DFT results

MS-B86bl gives YGaCO in P6₃mc, No. 186 a directionally averaged hole effective mass (harmonic mean) of 0.450 m₀. PET-OMAD-S (machine-learned potential) gives Mg₃Hg₃Se₅Te in P3m1, No. 156 a wavenumber of the lowest-lying optical phonon at the Brillouin zone centre (negative if imaginary) of 14.19 cm^-1. r2SCAN predicts that Hg₂Zn₄S₅Se in R3m, No. 160 (+1% biaxial strain in the (0001) plane) has a strain-induced change in total energy of 1.594 meV per atom and a mean in-plane stress σ_∥ (positive = tensile) of 1.139 GPa. BLYP predicts that Cs₂PbZn₂Te₄ in C2/m, No. 12 (remark: doubtful) has a directionally averaged hole effective mass (harmonic mean) of 0.919 m₀. r2SCAN predicts that MgSb₂ in Pna2₁, No. 33 has a wavenumber of the lowest-lying optical phonon at the Brillouin zone centre (negative if imaginary) of 28.00 cm^-1, a mean clamped-ion dielectric constant of 9.004 and a zero-frequency electronic refractive index (directional average) of 3.001. HSE06 gives LaNiZn in P4/nmm, No. 129 (remark: doubtful: it includes the strain energy of another functional's geometry) a formation energy of -0.30 eV per atom. r2SCAN gives LaAu₂Pt₃ in Cmmm, No. 65 an intrinsic resistivity at 300 K of 28.9 μΩ cm. r2SCAN+D3(BJ) gives KInSiGeO6 in C2 a calculated electronic band gap of 3.77 eV. HSE06 gives Ta₂Ti₃Mn in R3̄m, No. 166 a mean atomic volume of 15.9 Å^3/atom. r2SCAN predicts that RbLi2BiBr3Cl3 in P1 (+1% biaxial strain in the (100) plane) has a mean atomic volume of 32.7 Å^3/atom. rVV10 gives Hf₂Sn₃S₄Se₆ in P3m1, No. 156 a mean atomic volume of 25.3 Å^3/atom. r2SCAN predicts that PbHg₄S₄Se in R3m, No. 160 (remark: doubtful: the gap is so narrow that the bands may be inverted) has a directionally averaged hole effective mass (harmonic mean) of 0.165 m₀. LDA predicts that ZnPtNi₂N in P4/mmm, No. 123 has an average DOS within approximately ±0.4 eV of the Fermi level of 0.676 states/eV per atom. HSE06 predicts that FeCo₂PdN in P4/mmm, No. 123 has an average DOS within approximately ±0.2 eV of the Fermi level of 0.241 states/eV per atom, a spin polarisation in the vicinity of the Fermi level of -70.02 % and a maximum site-projected spin moment of 3.297 Bohr magnetons. HSE06 gives Cu₂Ga₂SeTe₃ in C2, No. 5 (-2.4% biaxial strain in the (001) plane) a d_max from Te to its first coordination shell of 2.632 Å and a perpendicular strain ε_⊥ along the (001) normal of 2.165 %. PBEsol predicts that Nb₄Mo₃Ni in Pmmm, No. 47 has a wavenumber of the lowest-lying optical phonon at the Brillouin zone centre (negative if imaginary) of 94.82 cm^-1. SCAN predicts that TiAl4 in I4/mmm has a mean atomic volume of 16.1 Å^3/atom. r2SCAN gives In2Ge2S7 in C2/m (remark: doubtful: it relaxed to a cell whose proportions differ from the given one's by over 8%) a calculated minimum vertical band gap of 0.482 eV. PBEsol gives HfIrRhSn in I4̄m2, No. 119 an elastic constant C13 of 174.2 GPa, an elastic constant C33 of 331.2 GPa, an elastic constant C44 of 78.20 GPa, a Poisson's ratio ν_H in the Hill approximation of 0.337, a longitudinal sound velocity v_l (polycrystalline) of 4.618 km s⁻¹ and a polycrystalline shear wave velocity of 2.288 km s⁻¹. rVV10 predicts that HfZrS₄ in C2/c, No. 15 has a calculated minimum vertical band gap of 1.013 eV. N12-SX predicts that HgCdSSe in P6₃mc, No. 186 (on the lattice of HgZnSSe) has a calculated minimum vertical band gap of 0.988 eV. BEEF-vdW predicts that La2Pd2GeAs in P-6m2 (at 2 GPa) has a mean atomic volume of 22.7 Å^3/atom. PET-OMAD-S (machine-learned potential) predicts that InGaSe₂ in R3m, No. 160 has a mean atomic volume of 22.6 Å^3/atom. r2SCAN gives Ca₂LaTaO₆ in R3̄, No. 148 (at 20 GPa) a wavenumber of the lowest-lying optical phonon at the Brillouin zone centre (negative if imaginary) of -43.72 cm^-1, a mean clamped-ion dielectric constant of 4.193, a zero-frequency electronic refractive index (directional average) of 2.048 and a linear birefringence (e-ray index minus o-ray index) of -0.052. PBEsol+DMFT predicts that Ti2ZnN in P63/mmc has a maximum PM-phase persistent d-shell moment of 0.103 Bohr magnetons, a largest instantaneous d-electron local moment of 1.574 Bohr magnetons and a mass enhancement m*/m of 1.186. rigid-ion Morse (force field) predicts that BaNiO₂ in Cmcm, No. 63 (+2.4% shear strain between [001] and [010]) (remark: doubtful: it relaxed to a cell whose proportions differ from the given one's by over 8%) has a strain-induced change in total energy of 0.996 meV per atom and a shear stress σ_s of 0.777 GPa. MACE-MPA-0 (machine-learned potential) gives SrCoRuGe₂ in I4̄m2, No. 119 a mean atomic volume of 19.0 Å^3/atom. vdW-DF-cx gives CuO in P42/mmc (+1.5% biaxial strain in the (100) plane) (remark: without LO-TO splitting) a top zone-centre optical mode of 513 cm^-1. Experimentally, unstrained CuO (monoclinic tenorite, C2/c) has a highest zone-centre phonon of 633.5 cm⁻¹ (powder, in situ Raman). HSE06 predicts that YCuGa₅ in P4/mmm, No. 123 (remark: without LO-TO splitting) has a top zone-centre optical mode of 221 cm^-1. PBEsol gives TiNbSnC in P6̄m2, No. 187 an intrinsic resistivity at 300 K of 26.2 μΩ cm. LDA gives Si₂Ge₃C in Imm2, No. 44 a formation energy of 0.32 eV per atom. HSE06 predicts that PdAu₄Sn in C2/m, No. 12 (remark: without LO-TO splitting) has a top zone-centre optical mode of 145 cm^-1.